Crystal & Space group & Case & Functional & Remark & Result & measured \\
\hline
copper (Cu) & No. 225 & Ag_Cu, with 12.5% silver & PBE & doubtful: the k-mesh, or the interpolation on it, may be too coarse & density of electronic states g(E) within roughly 0.4 eV on either side of the Fermi level 0.324 states/eV per atom & - \\
InGa4As5 & Imm2 & (100) surface, 6.2 Å film & LDA & - & theoretical E_gap 0.23 eV & Ga0.8In0.2As (alloy, F-43m): band gap = 1.13 eV (film, 300 K, direct; epitaxial single crystal on (100) GaAs, n = 1e17-1e18 cm-3, electroreflectance) \\
argutite (germanium dioxide) & - & - & PBE0@PBE & - & theoretical largest energy gap near the Fermi level 4.314 eV; theoretical ε(lowest unoccupied) − ε(highest occupied) 4.314 eV & band gap = 4.68 eV (rutile) \\
LiSi2N3 & No. 36 & (110)-oriented surface, film 9.1 angstroms in thickness & LDA & - & theoretical lowest direct bandgap 3.752 eV & - \\
Ti2HgSn intermetallic & No. 47 & (110)-oriented surface, film 4.8 angstroms in thickness & PBEsol & - & work function Φ 4.36 eV & - \\
germanium diselenide (GeSe2) & No. 164 & - & MACE-MPA-0 (machine-learned potential) & doubtful: it includes the strain energy of another functional's geometry & formation energy from the elements -0.14 eV per atom & GeSe2 (phase not stated): formation enthalpy = -0.32198 eV/atom (298.15 K) \\
fcc calcium & - & (110)-oriented surface, film 17.4 angstroms in thickness & PBEsol & - & work function Φ 2.86 eV & Ca (Fm-3m): work function = 2.8 eV (polycrystal, averaged literature data) \\
vanadium molybdenum nitride VMoN2 & No. 187 & (11-20)-oriented surface, film 5.6 angstroms in thickness & PET-OMAD-S (machine-learned potential) & - & surface energy σ 2.40 J/m^2 & - \\
SnSSe & P3m1 & neutral Se-on-Sn antisite (site 1 of 2), 24-atom cell & PBE+D3(BJ) & - & theoretical largest energy gap near the Fermi level 0.638 eV; theoretical ε(lowest unoccupied) − ε(highest occupied) 0.638 eV & SnSSe (alloy, P-3m1): band gap = 1.59 eV (nanostructure, diffuse reflectance) \\
rubidium chromium chloride Rb3Cr2Cl9 & No. 194 & neutral Va_Rb (12-fold site), cell size N_atoms = 28 & PBEsol & - & net spin magnetization integrated over the cell 11 Bohr magnetons; largest single-site spin moment (m_max) 2.487 Bohr magnetons & - \\
dibarium nitride (Ba2N) & No. 166 & (11-20)-oriented surface, film 5.9 angstroms in thickness & r2SCAN & - & surface energy σ 0.38 J/m^2 & - \\
TiMoN2 & P-3m1 & (10-10) surface, 9.9 Å film & PBEsol & - & density of electronic states g(E) within roughly 0.2 eV on either side of the Fermi level 0.441 states/eV per atom & - \\
Ni2MnGa intermetallic & No. 139 & (100)-oriented surface, film 5.6 angstroms in thickness & r2SCAN & doubtful: it includes the strain energy of another functional's geometry & surface energy σ 1.93 J/m^2 & - \\
SrCaCd4Sb4 & C2/m & (010) surface, 7.0 Å film & r2SCAN & - & VBM depth below vacuum 4.22 eV & - \\
D022 VPd3 & - & - & PBEsol & - & density of electronic states g(E) within roughly 0.4 eV on either side of the Fermi level 0.900 states/eV per atom; spin polarization near E_F 15.35 %; largest single-site spin moment (m_max) 0.348 Bohr magnetons & - \\
D022 NbAl3 & I4/mmm & (100) surface, 5.7 Å film & PET-OMAD-S (machine-learned potential) & - & surface energy σ 2.07 J/m^2 & - \\
Mo2SSe2Te & No. 156 & neutral Te_i, 24-atom supercell, referenced to the pure elements & PBE & doubtful: it includes the strain energy of another functional's geometry & ΔE_f 4.87 eV & - \\
molybdenum ditelluride (MoTe2) & - & neutral Va_Te in a sheet, cell size N_atoms = 36 & PBEsol & - & conduction band minimum below the vacuum level 4.08 eV & - \\
MoP & P-6m2 & (11-20) surface, 11.2 Å film & r2SCAN & - & work function Φ 4.59 eV & - \\
stannite-type CuZn2InSe4 & - & Ni_Cu, substituted fraction x = 1/4 & PBEsol & - & net spin magnetization integrated over the cell 1.074 Bohr magnetons; largest single-site spin moment (m_max) 0.828 Bohr magnetons & - \\
C40 NbSi2 & P6422 & (0001) surface, 11.0 Å film & PBE & - & surface energy σ 2.28 J/m^2 & - \\
GeSiO4 & P21/c & - & PBEsol & - & cell length a 5.110 Å; b-axis lattice constant 4.312 Å; lattice parameter c 5.109 Å; theoretical density 5.318 g/cm³; mean nearest-neighbour (NN) spacing 1.784 Å; ∠(a, c) of the conventional cell 114.0 ° & - \\
ordered In0.75Ga0.25S & No. 6 & - & PET-OMat-S+D3(BJ) (machine-learned potential) & - & mean atomic volume 24.9 Å³ per atom & - \\
GaAlAs2 & C2 & (100) surface, 20.3 Å film & PBE0@PBE & - & conduction band minimum below the vacuum level 3.60 eV & - \\
IrCoCu2Al4 intermetallic & No. 35 & neutral Va_Al (site 2 of 3), 32-atom supercell, referenced to the pure elements & PBEsol & - & ΔE_f 2.75 eV & - \\
lithium scandium sulfide LiScS2 & No. 166 & (11-20)-oriented surface, film 3.7 angstroms in thickness & optB88-vdW & - & VBM depth below vacuum 6.35 eV & - \\
In4PAs2Sb & No. 38 & neutral Sb_In (next to 2 As and 2 Sb), cell size N_atoms = 32 & PBE & - & average nearest-neighbor outward relaxation at the defect site 0.068 Å; maximum host-atom displacement 0.104 Å & - \\
Sr3Hf2TaO9 & P4/mmm & Cl substituting for O (site 2 of 4), 1 in 18 & vdW-DF-cx & doubtful: it includes the strain energy of another functional's geometry & ΔE_sub 4.95 eV & - \\
ruthenium diboride (RuB2) & No. 59 & Ag_Ru, substituted fraction x = 1/16 & PBEsol & - & density of electronic states g(E) within roughly 0.4 eV on either side of the Fermi level 0.280 states/eV per atom & - \\
iron (Fe) & No. 225 & - & PET-OMat-S (machine-learned potential) & - & mean atomic volume 10.3 Å³ per atom & Fe (Im-3m): volume = 11.78 Å³/atom (diffraction) \\
strontium titanium nickel antimonide SrTiNi2Sb2 & No. 160 & - & MACE-MPA-0 (machine-learned potential) & without LO-TO splitting & ω_max(Γ) 238 cm-1 & - \\
Na6Cl5Br & No. 10 & Pb_Na (site 1 of 4), substituted fraction x = 1/12 & HSE06@PBE & - & theoretical largest energy gap near the Fermi level 3.861 eV; theoretical ε(lowest unoccupied) − ε(highest occupied) 1.376 eV; net spin magnetization integrated over the cell 1 Bohr magnetons; largest single-site spin moment (m_max) 0.211 Bohr magnetons & - \\